Computed values

Cu1 Gd3 O6 in P-1 by r2SCAN+U, at 300 K with vibrations => volume at 300 K with vibrations by r2SCAN+U 13.51 Å³ per atom
NiSnF6 in R-3 by r2SCAN+U, at 300 K with vibrations => volume at 300 K with vibrations by r2SCAN+U 13.28 Å³ per atom; vs observed: volume 13.18 Å³/atom (diffraction)